## Al7Co2Ni3Pt2 in P4/mmm, #123, biaxially strained by -2% in the (001) plane
r2SCAN results
density of states within about 0.4 eV of the Fermi level: 0.384 states/eV per atom

## MoO6W in R3m, #160, biaxially strained by -1% in the (0001) plane
PBEsol results
hole mass (harmonic mean over directions): 1.690 m_e
energy relative to the unstrained cell: 2.132 meV/atom
mean in-plane stress, positive in tension: -2.349 GPa

## Ag8V in I4/mmm, #139, (001)-layered antiferromagnetic order
r2SCAN results
remark: doubtful: it includes the strain energy of another functional's geometry
energy relative to the ferromagnetic start: 40.65 meV per V atom

## BCl3 in P63/m, #176, at a pressure of 8 GPa
rev-vdW-DF2 results
volume: 18 Å³/atom

## Mo7Ti6 in R-3m, #166
MACE-MPA-0 (machine-learned potential) results
shear modulus (Hill average): 39.35 GPa
Young's modulus (Hill average): 109.2 GPa
elastic constant C11: 240.4 GPa
elastic constant C12: 156.2 GPa
elastic constant C13: 109.3 GPa
elastic constant C33: 230.3 GPa

## D022 Al3Nb
v2-sregTM results
density of states within about 0.2 eV of the Fermi level: 0.161 states/eV per atom
mean Fermi velocity: 2.871 10⁵ m/s

## C3H5N9 in P-1, #2, at a pressure of 1.5 GPa
r²SCAN+D3(BJ) results
volume: 9 Å³/atom
observed: C3H5N9 (P-1) at ambient pressure: volume = 9.92 Å³/atom (150 K, diffraction)

## hexagonal GaS, uniaxial strain ∥ [11-20]: -0.75%
MS1 results
hole mass (harmonic mean over directions): 0.570 m_e

## AlAuSTe in I212121, #24
r2SCAN results
mean electron effective mass: 0.13 m_e

## CdP2Si in I-42d, #122, uniaxial strain ∥ [110]: -0.8%
PBEsol results
hole mass (harmonic mean over directions): 0.265 m_e
energy relative to the unstrained cell: 0.442 meV/atom
uniaxial stress, positive in tension: -0.849 GPa
observed: unstrained CdP2Si (chalcopyrite, I-42d): hole mass = 0.7 m_e

## Cu5Au5Sn2 in P2
r2SCAN results
computed band gap: 0.0 eV

## Ga2InPAs2 in P3m1, -3% biaxial strain in the (0001) plane
HSE06 results
computed smallest direct gap: 1.022 eV
energy relative to the unstrained cell: 21.62 meV/atom
mean in-plane stress, positive in tension: -5.715 GPa

## KNbSe2 in P63/mmc
HSE06 results
computed band gap: 1.2 eV

## Al2SeS, sheet, on the lattice of Ga2SeS
PBEsol results
hole mass (harmonic mean over directions): 2.518 m_e

## F2OTh in Pmmn, #59
HSE06 results
mean electron effective mass: 1.96 m_e

## Cr5NiSe8 in P2/m, #10, lattice fixed to that of Cr5NiS8
PBEsol results
density of states within about 0.4 eV of the Fermi level: 0.659 states/eV per atom
spin polarisation near the Fermi level: 5.46 %
largest spin moment on one atom: 2.249 μB